Calculated properties

[DFT (PBEsol)] BAlSbAs (Pm), 3 + 3 superlattice: cell volume per atom = 20.5 Å³ per atom
[DFT (PBE)] SnTiSr₂O₆ (R-3m), m/n superlattice, m = 2, n = 2: cell volume per atom = 13.0 Å³ per atom
[DFT (PBEsol)] ZnSrF₄ (P4/mmm): cell volume per atom = 13.0 Å³ per atom [measured: ZnSrF4 (I41/a): volume = 14.42 Å³/atom (diffraction)]
[DFT (PBEsol)] Ga₂In₂P₂SbAs (P3m1), m/n superlattice, m = 1, n = 1: cell volume per atom = 25.4 Å³ per atom
[DFT (PBEsol)] InGaSbBi (R3m), m/n superlattice, m = 4, n = 4: cell volume per atom = 33.3 Å³ per atom
[r2SCAN+D3(BJ)] TiSeS (P-3m1), m/n superlattice, m = 4, n = 4: cell volume per atom = 20.4 Å³ per atom
[AM05] Ti₂Hf₂CN (I-4m2), m/n superlattice, m = 1, n = 1: cell volume per atom = 14.2 Å³ per atom
[Stillinger-Weber (force field)] Hg₂CdZnS₂Te₂ (P3m1), m/n superlattice, m = 2, n = 2: cell volume per atom = 27.8 Å³ per atom